First-principles data

When Ta$_{5}$Pd in C2/m is calculated with r²SCAN, the average volume per atom is 17.5 Å³/atom.
We ran PET-MAD-S 1.6 (machine-learned potential) on Ir$_{4}$ZnGa$_{3}$ in P4/mmm and found that its average volume per atom is 13.7 Å³/atom.
We ran r2SCAN+SOC on PdO$_{2}$F in C222$_{1}$ (biaxial ε$_{∥}$ = -3%, (010) plane) and found that its average volume per atom is 11.0 Å³/atom.
When AuAgGa2 in Cmcm is calculated with GGA-PBEsol, the average volume per atom is 16.9 Å³/atom.
When PdIn in Cmcm is calculated with vdW-DF3-opt2, the average volume per atom is 20.3 Å³/atom.
We ran GGA-PBEsol on In$_{2}$Hf$_{2}$O$_{7}$ in C2/m and found that its average volume per atom is 14.9 Å³/atom.
We ran HSE on HfZr2Ru4Ge4 in Immm and found that its average volume per atom is 16.3 Å³/atom.
We ran MS2 on W2Si in P-31m (+2% biaxial strain in the (0001) plane) and found that its average volume per atom is 17.6 Å³/atom.
We ran GGA-PBEsol on Sc2Zn5Ga in Amm2 and found that its average volume per atom is 15.9 Å³/atom.
When GaBPAs in R3m is calculated with WC, the average volume per atom is 17.1 Å³/atom.
We ran PET-MAD-S 1.6 (machine-learned potential) on In$_{3}$BiTe$_{4}$ in I4/mmm and found that its average volume per atom is 31.7 Å³/atom.
When C$_{2}$H$_{3}$P in Cmc2$_{1}$ is calculated with rVV10, the average volume per atom is 12.7 Å³/atom.
When AcInOSe2 in P4/nmm is calculated with r²SCAN, the average volume per atom is 24.4 Å³/atom.
When PtAgF$_{6}$ in R$\bar{3}$ (uniaxially strained by +1% along [1$\bar{1}$00]) is calculated with GGA-PBEsol, the average volume per atom is 13.8 Å³/atom.
When SrNi$_{2}$O$_{3}$ in Cmmm is calculated with BEEF-vdW, the average volume per atom is 13.5 Å³/atom.
When Au (gold) in P6/mmm is calculated with GGA-PBEsol, the average volume per atom is 18.6 Å³/atom. Experiment gives Au (Fm-3m) a volume of 16.96 Å³/atom (diffraction).
When Rh$_{2}$Ga$_{2}$Sn in P$\bar{3}$m1 is calculated with GGA-PBEsol, the average volume per atom is 16.8 Å³/atom.
We ran PET-MAD-S 1.6 (machine-learned potential) on Hf$_{2}$NbMo$_{3}$ in R$\bar{3}$m (biaxial ε$_{∥}$ = -2%, (0001) plane) and found that its average volume per atom is 17.9 Å³/atom.
When EuNi$_{5}$ in P6/mmm is calculated with PET-OMat-S (machine-learned potential), the average volume per atom is 14.0 Å³/atom. In the lab, it shows a volume of 13.71 Å³/atom (diffraction).
We ran GGA-PBEsol on Pd$_{5}$P in C2/m and found that its average volume per atom is 14.2 Å³/atom.
We ran HSE on RhAu$_{5}$ in C2/m and found that its average volume per atom is 16.9 Å³/atom.
When YLu2Au3 in P4/mmm is calculated with r²SCAN, the average volume per atom is 22.1 Å³/atom.
When Mo2W2PdPt7 in Pmm2 (-0.75% biaxial strain in the (001) plane) is calculated with GGA-PBEsol, the average volume per atom is 14.7 Å³/atom.
We ran r²SCAN on monoclinic Cu2GeS3 in Cc (-3% biaxial strain in the (100) plane) and found that its average volume per atom is 17.5 Å³/atom.
When Cu$_{2}$Co$_{2}$TeO$_{6}$ in C2/m is calculated with r²SCAN, the average volume per atom is 12.9 Å³/atom.
When ZnGeH$_{6}$ in R$\bar{3}$ is calculated with SevenNet-l3i5 (machine-learned potential), the average volume per atom is 10.3 Å³/atom.
We ran GGA-PBEsol on Ag$_{2}$Co$_{2}$TiSe$_{6}$ in P$\bar{3}$1m and found that its average volume per atom is 19.3 Å³/atom.
When Ni$_{3}$Pd$_{3}$Sn$_{2}$ in P2$_{1}$/m is calculated with SG4, the average volume per atom is 14.2 Å³/atom.
We ran GGA-PBEsol on BaAl$_{2}$TiO$_{6}$ in P2$_{1}$/c (at 2.5 GPa) and found that its average volume per atom is 12.3 Å³/atom.
We ran r²SCAN on Nb$_{3}$VO$_{8}$ in Pmmm (uniaxially strained by -0.8% along [100]) and found that its average volume per atom is 11.5 Å³/atom.
When La$_{2}$Y$_{3}$LuO$_{9}$ in P3m1 is calculated with SevenNet-0 (machine-learned potential), the average volume per atom is 14.6 Å³/atom.
When SrAlGe in P$\bar{6}$m2 is calculated with r²SCAN, the average volume per atom is 25.5 Å³/atom.